First-principles data

- hexagonal ordered GaTe0.5Se0.5 (P-6m2), P-6m2 order with 0% unlike pairs: MACE-MPA-0+D3(BJ) (machine-learned potential) V/N 26.9 A^3/atom
- orthorhombic ordered Ge0.4Si0.6 (Imma), +1% biaxial strain in the (010) plane: MACE-MPA-0 (machine-learned potential) V/N 21.7 A^3/atom
- orthorhombic C2H6Cl5TaTe (Cmc21), at 2 GPa: HSE06+D3(BJ) V/N 15.3 A^3/atom; vs observed: C2H6Cl5TaTe (Cmc21) at ambient pressure: volume = 17.25 Å³/atom (100 K, diffraction)
- Al6As3Sb2Bi (C2/m): DFT-r2SCAN V/N 21.2 A^3/atom